Simulation summary

Ba6Hf5S16 (I4/mmm, tetragonal), mobile electrons by HSE06 + SOC → largest ratio of power factor to scattering time at 300 K 4.1 ×10¹⁰ W/(m K² s), largest ratio of power factor to scattering time at 600 K 14 ×10¹⁰ W/(m K² s), largest ratio of power factor to scattering time at 900 K 28 ×10¹⁰ W/(m K² s)
As2O5 (P41212, tetragonal), N_O center, at (0.02, 0.76, 0.67) on the 8b Wyckoff position by r2SCAN with HSE06 band edges → (0/-) acceptor level above the valence band 2.33 eV, (0/-) acceptor level below the conduction band 1.35 eV
Ba2P (Cmce, orthorhombic) by r2SCAN+rVV10 → net magnetization 0.00 μB per atom
La2MgZnS5 (Cmc21, orthorhombic) by HSE06 + SOC → intrinsic S at 900 K -460 μV K⁻¹
LiAuCm4O8 (Cmmm), 197Au Mössbauer spectrum by r2SCAN → quadrupolar splitting for Au 2.59 mm/s, principal component of the electric field gradient at the gold site 24.4 ×10²¹ V/m², EFG asymmetry parameter η at the Au site 0.00
film of orthorhombic HfGeTe4(010) on rhombohedral Ge4As2Te7(0001) by r2SCAN+rVV10 with HSE06 band edges → valence-band edge of HfGeTe4 above that of Ge4As2Te7 -0.17 eV, conduction-band edge of HfGeTe4 above that of Ge4As2Te7 0.33 eV
Ag2NiCoF7 (Imma) by HSE06 → computed E_g^dir 1.94 eV
C6H4Cl2N2NiS (Pmma) by r2SCAN+rVV10 → antiferromagnetic ordering temperature 15 K, molecular-field ordering temperature 55 K, Curie–Weiss θ 28 K [experiment: Curie-Weiss temperature = 22 K (give or take 2, fitted above 150 K, from the magnetic susceptibility, on a powder)]
löllingite (FeAs2), p-type transport by HSE06 + SOC → peak thermoelectric power factor per relaxation time at 300 K for a thermopower magnitude of 100 μV/K or more 24 ×10¹⁰ W/(m K² s)
K6ZnF12 (R-3) by HSE06 → computed bandgap 1.09 eV
Ba2AuZn3Ga4 (P-4m2, tetragonal) by r2SCAN → principal component of the electric field gradient at the gold site 5.13 ×10²¹ V/m², EFG asymmetry parameter η at the Au site 0.00
OsSe2Cl12 (Fdd2), 189Os Mössbauer spectrum by r2SCAN+rVV10 → Os quadrupole interaction eQV_zz 23.18 mm/s, principal component of the electric field gradient at the osmium site 32.5 ×10²¹ V/m², EFG asymmetry parameter η at the Os site 0.62
AgAl5Te8 (P-42m, tetragonal) by r2SCAN + SOC (remark: The undoped crystal's own electrons and holes change the coefficient by 10 μV/K or more up to 10¹⁸ per cm³ at 900 K, and the second set's often at heavier doping and lower temperature too. Those values hang on the gap, and on giving electrons and holes the same relaxation time. r2SCAN usually makes a gap too narrow. HSE06 gives these bands a gap of 1.63 eV) → thermoelectric power of the undoped crystal parallel to the a axis at 600 K -92 μV K⁻¹, thermopower S (undoped, c direction, 600 K) -1190 μV K⁻¹
Mg4IrPtSn2 (P-6m2, hexagonal), 193Ir Mössbauer spectrum by r2SCAN → quadrupolar splitting for Ir -0.47 mm/s, principal component of the electric field gradient at the iridium site -3.07 ×10²¹ V/m², EFG asymmetry parameter η at the Ir site 0.00
hexagonal CuS(0001)/tetragonal TiGa3(101) by r2SCAN+rVV10 → work of separation 1.73 J/m², d_min (film–substrate) 2.35 Å, work function difference (CuS minus TiGa3) 1.02 eV
Co2Ir (Immm, orthorhombic), 193Ir Mössbauer spectrum by r2SCAN → quadrupolar splitting for Ir -1.40 mm/s, principal component of the electric field gradient at the iridium site -8.78 ×10²¹ V/m², EFG asymmetry parameter η at the Ir site 0.47